DFT results

HSE06 gives CaBi6O4(PO4)4 (space group P-1) a mean atomic volume of 13.7 Å^3/atom. As measured, it has a volume of 13.41 Å³/atom (293 K, diffraction).